DFT results

## wurtzite beryllia (space group P63mc)
HSE06@PBE results
theoretical electronic band gap: 9.51 eV
experimental value: band gap 10.6 eV (wurtzite)

## SrTl (space group Pm-3m)
r2SCAN meta-GGA results
electronic DOS in a window of about ±0.2 eV centered on the Fermi energy: 0.523 states/eV per atom
⟨vF⟩: 8.712 10⁵ m/s